Q: What does r²SCAN give for MgZr8 [Cmcm]?
A: The bulk modulus is 88 GPa.

Task: estimate the r²SCAN result for ZrTaSb [Pnma].
Answer: bulk modulus 149 GPa

Q: What does r²SCAN give for ZnAl3 [Pm-3m]?
A: The bulk modulus is 89 GPa.

Q: What does r²SCAN give for LaZn3As3 [Pnma]?
A: The bulk modulus is 70 GPa.

Task: estimate the r²SCAN result for rhombohedral barium carbodiimide.
Answer: bulk modulus 40 GPa
Experimentally, BaCN2 (tetragonal, I4/mcm) has a bulk modulus of 69 GPa (powder, 300 K, high-pressure synchrotron X-ray diffraction in diamond anvil cell).

Q: What does r²SCAN give for Ca2MgBi2 [Cmc21]?
A: The bulk modulus is 32 GPa.

Q: What does r²SCAN give for Y5Ge2Sb2 [Cmce]?
A: The bulk modulus is 67 GPa.

Task: estimate the r²SCAN result for Ti4Mn2Si5 [Ibam].
Answer: bulk modulus 152 GPa

Q: What does r²SCAN give for Hf5In [Cmmm]?
A: The bulk modulus is 106 GPa.

Task: estimate the r²SCAN result for MgAlO(BO3) [Ccc2].
Answer: bulk modulus 99 GPa

Task: estimate the r²SCAN result for PaSc3Os4 [Im-3m].
Answer: bulk modulus 189 GPa

Task: estimate the r²SCAN result for LaMgCu2 [P63/mmc].
Answer: bulk modulus 58 GPa

Task: estimate the r²SCAN+U result for cobalt(II) niobate (CoNb2O6) [Pbcn].
Answer: bulk modulus 161 GPa

Task: estimate the r²SCAN result for Ti2TaC3 [P-3m1].
Answer: bulk modulus 285 GPa

Task: estimate the r²SCAN result for Er5Ni2Sb [I4/mcm] (no spin).
Answer: bulk modulus 71 GPa

Q: What does r²SCAN give for Sc9Al3N2 [P-3m1]?
A: The bulk modulus is 93 GPa.

Q: What does r²SCAN give for Ti2GaSb3 [P-4m2]?
A: The bulk modulus is 98 GPa.

Q: What does r²SCAN+rVV10 give for Nb2VB6 [P6/mmm]?
A: The bulk modulus is 298 GPa.

Task: estimate the r²SCAN result for ScNbO4 [Cmcm].
Answer: bulk modulus 173 GPa

Q: What does r²SCAN give for Cd5OS4 [I-4m2]?
A: The bulk modulus is 67 GPa.

Q: What does r²SCAN+rVV10 give for Hf3GeO8 [I-42m]?
A: The bulk modulus is 235 GPa.

Q: What does r²SCAN give for dolomite CaMg(CO3)2 [R-3]?
A: The bulk modulus is 99 GPa.
Measurements on it find a bulk modulus of 94.9 GPa (dolomite).

Task: estimate the PBEsol result for Ag2Pd14Te9 [I4/m].
Answer: bulk modulus 119 GPa

Q: What does r²SCAN give for PuNbO4 [C2/c]?
A: The bulk modulus is 132 GPa.